Calculated properties

| Compound | Symmetry | Case | Method | Theoretical band gap [eV] | lab value |
|---|---|---|---|---|---|
| CdBeZn2O4 | I-42m | - | GW (G₀W₀@r2SCAN) | 2.8 | - |
| half-Heusler TiIrAs | F-43m | at 2 GPa | vdW-DF-C09 | 0.9 | - |
| cubic BaF2 | Fm-3m | - | DFT-r2SCAN | 7.4 | band gap = 10.6 eV (probably a direct gap, at 298 K, by two-photon absorption) |
| tetragonal CdZnPb2Bi4 | I-4 | - | DFT-HSE06 | 0.0 | - |
| rhombohedral GaZn2Ge | R3m | - | DFT-HSE06 | 0.0 | - |
| monoclinic SbSeCl | C2/m | +3% biaxial strain in the (100) plane | rVV10 | 0.5 | - |
| trigonal CaInAlGe2 | P3m1 | - | HSE12s+SOC | 0.0 | - |
| hexagonal BiHBr2 | P6_3/mmc | - | HSE06+D3 | 1.5 | - |
| SrMg2Cu2 | Fmmm | - | DFT-HSE06 | 0.0 | - |
| monoclinic BaPtZnIn | Cm | - | DFT-HSE06 | 0.0 | - |
| tetragonal SrLa2Se2F4 | I4/mmm | on the lattice of SrLa2S2F4 | DFT-HSE06 | 2.1 | - |
| hexagonal AlS | P6_3/mmc | - | sX-LDA | 1.9 | - |